Sc4MgAl3 in P4/mmm | DFT (r2SCAN) | formation energy -0.4 eV/atom
ErPt2 in Fd-3m | DFT (r2SCAN) | formation energy -1.2 eV/atom [expt.: formation enthalpy = -323.3 kJ/mol (powder, direct synthesis calorimetry)]
MgSc6Zr3 in P21/m | DFT (r2SCAN) | formation energy 0.0 eV/atom
BaTe3O8 in C2/c | DFT (r2SCAN) | formation energy -1.5 eV/atom
H8MgSr3 in P63mc | DFT (r2SCAN) | formation energy -0.5 eV/atom
BaF6NaSc in P-31c | DFT (r2SCAN) | formation energy -4.0 eV/atom
Al3MgPt in P21/m | DFT (r2SCAN) | formation energy -0.6 eV/atom
AlCa3N in Pm-3m | DFT (r2SCAN) | formation energy -0.6 eV/atom
IrMgNiZr in F-43m | DFT (r2SCAN) | formation energy -0.6 eV/atom
MgPd2Sn2 in Pmmn | DFT (r2SCAN) | formation energy -0.6 eV/atom
V4Rh5Cu in P4/mmm | DFT (r2SCAN) | formation energy -0.3 eV/atom
AsLa4PtTe2 in P2/m | r2SCAN+rVV10 | formation energy -1.7 eV/atom
Ca2Pt2Sn in C2/c | DFT (r2SCAN) | formation energy -1.0 eV/atom
Cs3CuHf2Te10 in P-1 | r2SCAN+rVV10 | formation energy -0.8 eV/atom
AgGe3Pd4Sr2 in P-4m2 | DFT (r2SCAN) | formation energy -0.6 eV/atom
As3BaRh5 in Cmcm | DFT (r2SCAN) | formation energy -0.7 eV/atom
AuFSn in C2 | DFT (r2SCAN) | formation energy -1.2 eV/atom
ErRb3Sm2Te6 in C2/m | r2SCAN+rVV10 | formation energy -1.7 eV/atom
As3C3Ti4V2 in C2/c | DFT (r2SCAN) | formation energy -0.9 eV/atom
Cl2Cu2O4Sr3 in I4/mmm | r2SCAN+U | formation energy -2.3 eV/atom
BrCl5Pb3 in C2/m | r2SCAN+rVV10 | formation energy -1.3 eV/atom
La3MgIr2 in Ibam | DFT (r2SCAN) | formation energy -0.7 eV/atom
Ir5Nb2Ni in Amm2 | DFT (r2SCAN) | formation energy -0.6 eV/atom
BeCaFP in P4/nmm | DFT (r2SCAN) | formation energy -2.1 eV/atom
AuGa4Y5 in P4/mmm | DFT (r2SCAN) | formation energy -0.7 eV/atom
Ag4InLa2Sn3 in P-4m2 | DFT (r2SCAN) | formation energy -0.5 eV/atom
AuNb4Ta5 in P4/mmm | DFT (r2SCAN) | formation energy 0.0 eV/atom
AlAs2LiNa2 in Cmce | DFT (r2SCAN) | formation energy -0.8 eV/atom
Ba4PdSr2 in C2/m | DFT (r2SCAN) | formation energy -0.2 eV/atom
Ga4La5Zn in P4/mmm | DFT (r2SCAN) | formation energy -0.6 eV/atom
In2PtY6 in P-62m | DFT (r2SCAN) | formation energy -0.7 eV/atom
CuPd3Sb8 in R-3 | DFT (r2SCAN) | formation energy -0.2 eV/atom